In experiments on SiC (R3m), the volume is 10.34 Å³/atom (diffraction). We ran GFN1-xTB (tight binding) on SiC (space group Cm) (remark: doubtful: it relaxed to a cell whose proportions differ from the given one's by over 8%) and found that its cell volume per atom is 11.7 Å3/atom.